DFT results

Task: estimate the revPBE0 result for SrCuYSe3 (P21/m, monoclinic).
Answer: theoretical bandgap energy 2.25 eV

Task: estimate the HISS result for MnZn3O4 (P-43m, cubic).
Answer: magnetic moment per atom 0.62 μ_B/atom

Task: estimate the DFT-LDA result for ordered In0.75Ga0.25N (P3m1, trigonal).
Answer: average volume per atom 14.3 Å³ per atom

Task: estimate the DFT (PBEsol) result for La4Ni3PtZn2 (Cm).
Answer: average volume per atom 20.2 Å³ per atom

Q: What does MACE-MPA-0 (machine-learned potential) give for MnIrTe (F-43m, cubic)?
A: The bulk modulus B0 is 124 GPa.

Task: estimate the SevenNet-0 (machine-learned potential) result for V2NbFe (Fm-3m, cubic).
Answer: E_f -0.01 eV/atom

Task: estimate the DFT-LDA result for YTiGe (P4/nmm, tetragonal).
Answer: mean density of states in a window of roughly ±0.4 eV centred on EF 1.073 states/eV per atom

Task: estimate the r2SCAN meta-GGA result for BeCdGe2P4 (I-4) (remark: without LO-TO splitting).
Answer: highest optical phonon frequency at Γ 520 cm⁻¹

Task: estimate the WC result for VZrCrRu (P4mm, tetragonal).
Answer: magnetic moment per atom 0.11 μ_B/atom

In the lab, CS14 (R-3m) at ambient pressure shows a volume of 25.30 Å³/atom (diffraction).
Task: estimate the rVV10 result for CS14 (R-3m, rhombohedral) (external pressure of 1.5 GPa).
Answer: average volume per atom 23.4 Å³ per atom

Q: What does DFT (PBEsol) give for MgHg3SeTe3 (R3m, rhombohedral) ((0001) biaxial strain, ε = -0.8%) (remark: without LO-TO splitting)?
A: The highest optical phonon frequency at Γ is 257 cm⁻¹.

Q: What does DFT (PBEsol) give for NaIn2GaF6 (Fm-3m, cubic)?
A: The bulk modulus B0 is 50 GPa.

Q: What does PBEsol+SOC give for Cu2NiZrO4 (P2/m, monoclinic) (remark: doubtful)?
A: The me* is 1.54 m_e.

Q: What does SevenNet-l3i5 (machine-learned potential) give for Tl2PdHgI6 (C2/m, monoclinic)?
A: The arithmetic mean of the Voigt and Reuss shear moduli is 2.45 GPa, the Young's modulus (Voigt–Reuss–Hill average) is 6.61 GPa, the ν (Hill average) is 0.347, the longitudinal sound speed in the polycrystalline material is 1.363 km s⁻¹, the transverse acoustic velocity vT in polycrystalline form is 0.660 km s⁻¹ and the Debye temperature (elastic) is 62.76 K.

Q: What does r2SCAN meta-GGA give for Ag2Al3 (P-3m1) (remark: without LO-TO splitting)?
A: The highest optical phonon frequency at Γ is 298 cm⁻¹.

Task: estimate the mBEEF result for MgHfZrAg (P4mm, tetragonal).
Answer: average volume per atom 20.6 Å³ per atom